{"compound": "Cs2HgSe2", "space_group": "C2/m", "system": "(001) plane strained biaxially by +2.4%", "experiment": "unstrained Cs2HgSe2 (Pbam): volume 39.83 Å³/atom (100 K, diffraction)", "method": "r2SCAN", "V/N [Å³ per atom]": 45.7}
{"compound": "Mn2Pd4InP", "space_group": "R-3m", "method": "r2SCAN", "density of states N(E) averaged over approximately EF ± 0.2 eV [states/eV per atom]": 0.391, "electron spin polarization in an energy window around EF [%]": -8.84, "largest atomic spin magnetic moment [μ_B]": 4.230}
{"compound": "MnP-type MoAs", "space_group": "Pnma", "method": "r2SCAN", "unit-cell parameter a [angstrom]": 6.038, "cell length b [angstrom]": 3.380, "cell parameter along the c axis [angstrom]": 6.373, "density ρ [g cm⁻³]": 8.724, "average distance from each atom to its closest neighbor [angstrom]": 2.538, "d_min(Mo–first shell) [angstrom]": 2.538}
{"compound": "TiFe2Al", "space_group": "P4/mmm", "system": "-1.5% biaxial strain in the (100) plane", "method": "r2SCAN", "remark": "doubtful: the run may have ended in a false, metastable or unconverged electronic or spin state", "min. optical phonon freq. at Γ (imag. as negative) [cm⁻¹]": -436.4}
{"compound": "WAu5", "space_group": "P-62m", "method": "r2SCAN", "density of states N(E) averaged over approximately EF ± 0.2 eV [states/eV per atom]": 0.571}
{"compound": "HfTi3Se8", "space_group": "C2/m", "system": "+1.5% biaxial strain in the (001) plane, other dimensions held", "method": "PBEsol", "remark": "doubtful: the average over energy may be far from the value at the Fermi level itself, and can even change the other way", "density of states N(E) averaged over approximately EF ± 0.4 eV [states/eV per atom]": 0.294}
{"compound": "Ag2MnI6", "space_group": "Fm-3m", "method": "HSEsol", "largest atomic spin magnetic moment [μ_B]": 3.997}
{"compound": "ordered Sr0.8Ca0.2Te", "space_group": "R-3m", "method": "GW (G0W0 from HSE06)", "calculated Eg [eV]": 2.77}
{"compound": "LaIrGa2", "space_group": "Cmcm", "method": "PBEsol", "density of states N(E) averaged over approximately EF ± 0.2 eV [states/eV per atom]": 0.656, "VRH shear modulus G [GPa]": 25.47, "polycrystalline Young's modulus (Hill) [GPa]": 70.64, "isotropic Poisson ratio (VRH)": 0.387, "polycrystalline longitudinal sound velocity [km s⁻¹]": 3.793, "S-wave velocity of the polycrystalline material [km s⁻¹]": 1.630}
{"compound": "Zr3Pd4In2", "space_group": "P-3m1", "system": "at 9 GPa", "method": "r2SCAN", "V/N [Å³ per atom]": 17.3}
{"compound": "LuBiSi2O7", "space_group": "C2", "method": "HSE06", "calculated Eg [eV]": 4.82}
{"compound": "MgAgZn2Se4", "space_group": "Ama2", "method": "PBEsol", "density of states N(E) averaged over approximately EF ± 0.4 eV [states/eV per atom]": 0.380, "VRH shear modulus G [GPa]": 13.82, "polycrystalline Young's modulus (Hill) [GPa]": 38.40, "isotropic Poisson ratio (VRH)": 0.389, "polycrystalline longitudinal sound velocity [km s⁻¹]": 3.898, "S-wave velocity of the polycrystalline material [km s⁻¹]": 1.660}
{"compound": "calcium squarate (CaC4O4)", "space_group": "I4_1/amd", "method": "MS0", "calculated Eg [eV]": 4.51}
{"compound": "Mg2GdPd", "space_group": "I4/mmm", "method": "HSE06", "V/N [Å³ per atom]": 20.9}
{"compound": "LuCu6N8", "space_group": "Fm-3m", "system": "constrained to the LuCu6O8 lattice", "method": "SCAN", "remark": "doubtful: the run may have ended in a false, metastable or unconverged electronic or spin state", "total magnetic moment per atom [μB/atom]": 0.00}
{"compound": "Pb2Sc2O5", "space_group": "P4/mmm", "system": "constrained to the Ba2Sc2O5 lattice", "method": "mBEEF", "conduction-band effective mass [mₑ]": 0.30}
{"compound": "TiFeNiGa", "space_group": "F-43m", "method": "PBEsol", "remark": "not the ground state; without LO-TO splitting", "highest optical phonon frequency at Γ [cm⁻¹]": 268}
{"compound": "KLaFeCl6", "space_group": "P312", "system": "on the lattice of KYFeCl6", "method": "PBEsol+DMFT", "largest screened d-shell local moment in the paramagnetic phase [μ_B]": 3.866, "max. d-shell μ_inst [μ_B]": 3.885}
{"compound": "CrInTe4", "space_group": "P2/m", "system": "uniaxially strained by -1.5% along [010]", "method": "M06-SX", "calculated Eg [eV]": 0.00}
{"compound": "W2MnPtNi2", "space_group": "P4mm", "system": "+1.6% biaxial strain parallel to (100), zero out-of-plane strain", "method": "SOGGA", "total magnetic moment per atom [μB/atom]": 0.00}
{"compound": "C42H24N16Te2", "space_group": "P-1", "method": "r2SCAN+rVV10", "remark": "doubtful: the cell isn't fully relaxed", "formation enthalpy [eV atom⁻¹]": 0.17}
{"compound": "HfZrS2", "space_group": "Pmma", "method": "PBEsol", "formation enthalpy [eV atom⁻¹]": -1.66}
{"compound": "Cd5S2SeTe2", "space_group": "I4mm", "method": "PBEsol", "reflectance at 589 nm [%]": 30.27, "refractive index at a wavelength of 589 nm": 3.345, "imaginary part of the refractive index at 589 nm": 0.558, "refractive index at a wavelength of 193 nm": 1.600, "imaginary part of the refractive index at 193 nm": 2.074}
{"compound": "HfZrAg", "space_group": "I4mm", "method": "PET-MAD-S 1.6 (machine-learned potential)", "remark": "without LO-TO splitting", "highest optical phonon frequency at Γ [cm⁻¹]": 184}
{"compound": "Sc2AuTl", "space_group": "P4/mmm", "method": "r2SCAN+SOC", "density of states N(E) averaged over approximately EF ± 0.2 eV [states/eV per atom]": 0.711, "mean Fermi speed [10⁵ m/s]": 3.799}
{"compound": "MnPd2PtNi4", "space_group": "P4/mmm", "method": "r2SCAN", "total magnetic moment per atom [μB/atom]": 1.02}
{"compound": "Ti2FeCo2", "space_group": "Immm", "system": "uniaxially strained by +2% along [001]", "method": "PBEsol+DMFT", "largest screened d-shell local moment in the paramagnetic phase [μ_B]": 1.096, "max. d-shell μ_inst [μ_B]": 2.025, "quasiparticle mass enhancement": 1.915}
{"compound": "PbSi4O9", "space_group": "P-6c2", "method": "r2SCAN", "hole conductivity effective mass (directional harmonic mean) [mₑ]": 2.861, "VRH shear modulus G [GPa]": 62.23, "polycrystalline Young's modulus (Hill) [GPa]": 164.2, "elastic constant C11 [GPa]": 238.0, "elastic constant C12 [GPa]": 82.45}
{"compound": "ZnIn4P4Se", "space_group": "R3m", "system": "(0001) plane strained biaxially by +1.6%", "method": "HSE06", "lattice strain Δd/d0 of the (0001) planes [%]": -0.875}
{"compound": "V5S4", "space_group": "I4/m", "system": "(100) plane strained biaxially by +1.2%", "method": "TASK", "density of states N(E) averaged over approximately EF ± 0.2 eV [states/eV per atom]": 0.593}
{"compound": "Bi2Al2Te3S3", "space_group": "Pm", "method": "rVV10", "formation enthalpy [eV atom⁻¹]": -0.45}
{"compound": "Hf6NiBi2", "space_group": "P-62m", "method": "r2SCAN+rVV10", "formation enthalpy [eV atom⁻¹]": -0.33}